| compound | symmetry | system | expt. | functional | remark | result |
|---|---|---|---|---|---|---|
| AcTe2S | Cmcm, #63 | start: PBEsol | - | G0W0 from PBEsol | - | τh at 2 eV (G₀W₀, PBEsol starting point) 11.1 fs; hole inelastic mean free path at 2 eV (G0W0 on top of PBEsol) 5.5 nm; hot-electron inelastic scattering length at 5 eV by G0W0 starting from PBEsol 2.7 nm |
| AlCuS2 | Pmc2_1, #26 | bands: hse06, direction: fastest, kelvin: 300, field: 100, length: 50 | - | ensemble Monte Carlo (on r2SCAN's valleys corrected by HSE06) | - | electron vd,max 1.55 10⁷ cm/s; field required for 90% of maximum electron velocity 45 kV/cm; percentage fall in electron velocity from its maximum on doubling the field 14 %; electron drift velocity at 100 kV/cm 1.44 10⁷ cm/s; average carrier energy for electrons under a 100 kV/cm applied field 0.288 eV; mean electron velocity over the first 50 nm of travel (E = 100 kV/cm) 1.86 10⁷ cm/s |
| VCs3O4 | P2_1/m, #11 | - | - | r²SCAN | - | ρ 4.59 g/cc; cohesion energy 4.61 eV per atom |
| GaMgBaNaS4 | I-4, #82 | - | - | r²SCAN | - | ε∞ 4.40; frequency of the softest optical mode at the Brillouin-zone center 92 1/cm; top of the phonon spectrum at Γ with the LO–TO correction applied 411 1/cm; average frequency of the IR-active modes 137 1/cm |
| AlNdO3 | R-3c, #167 | - | - | HSE | 4f levels left out | calculated electronic band gap 5.8 eV |
| perovskite SrGeO3 | - | temperature: 300, bands: hse06, carriers: electrons, doping: 19 | - | strained cells' stresses (r2SCAN) | - | P-wave modulus M as provided to AMSET 375 GPa |
| AlLiSi7As2 | P6_3mc, #186 | - | - | r²SCAN | - | magnetic moment 0.0 μB/atom |
| GeO2 | Pmn2_1, #31 | temperature: 300 | GeO2 (P42/mnm): thermal conductivity 52.9 W/(m K) (film, 1100 nm, along c, 300 K, time-domain thermoreflectance) | Boltzmann equation in PET-MAD, on a structure that the potential relaxed and DFT didn't | - | mean phonon thermal conductivity κph at room temperature from the Peierls-Boltzmann equation with a learned interatomic potential 23.15 W m-1 K-1; lattice thermal conductivity along the most conductive direction at room temperature from the Boltzmann transport equation with a machine-learned potential 35.15 W m-1 K-1; LTC in the most thermally resistive direction at room temperature from the phonon Boltzmann equation with MLIP force constants 13.55 W m-1 K-1; MLIP-based Boltzmann-transport lattice thermal conductivity anisotropy (highest/lowest direction) at room temperature 2.59; mean lattice contribution to the thermal conductivity at room temperature with all elements monoisotopic (Boltzmann equation, machine-learnt potential) 24.25 W m-1 K-1; mode-averaged relative phonon linewidth ⟨Γ/ω⟩ (MLFF + BTE, 300 K) 0.90 % |
| InBiSi2Te6 | R3, #146 | - | - | r2SCAN+rVV10 | - | V/N 32 Å³ per atom |
| Sc2ZnS4 | Fd-3m, #227 | (310) facet | - | r²SCAN | - | E_surf 0.8 J/m2 |
| In2HgMg | P4/mmm, #123 | - | - | G0W0 from r2SCAN | - | hot-electron lifetime at 2 eV (G0W0) 12.5 fs; G0W0 electron inelastic mean free path at 2 eV 17.6 nm; G0W0 electron inelastic mean free path at 5 eV 3.6 nm; τh at 2 eV (G₀W₀) 9.4 fs; inelastic scattering length of holes at 2 eV in the G0W0 approximation 12.2 nm |
| CuSbTeSe | Pnma, #62 | - | - | r2SCAN+rVV10 | - | B0 43 GPa |
| Zn2Be5Cu2Ni5 | P4/mmm, #123 | - | - | r²SCAN | - | V/N 10 Å³ per atom |
| La2Se3O10 | C2/c, #15 | temperature: 300 | - | Boltzmann equation in PET-MAD, on a structure that the potential relaxed and DFT didn't | - | coherence fraction κC/κL at room temperature (MLIP, BTE) 39.03 %; relative weight of the four-phonon channel in the scattering of phonons that carry heat, from MLIP-based Boltzmann transport at room temperature 24.2 %; Λ50 at room temperature (phonon BTE, MLIP) 3.5 nm; 300 K lattice thermal conductivity (LTC) along a from the Peierls–Boltzmann equation using a machine-learned potential 0.69 W m-1 K-1; lattice thermal conductivity along the b axis at room temperature from the Boltzmann transport equation with a machine-learning potential 1.04 W m-1 K-1; κph ∥ c (300 K, BTE, ML potential) 0.82 W m-1 K-1 |
| AlCrB | Cmcm, #63 | - | - | r²SCAN | - | B0 206 GPa |
| BiPbCs | C222_1, #20 | (010) facet | - | r²SCAN | - | E_surf 0.2 J/m2 |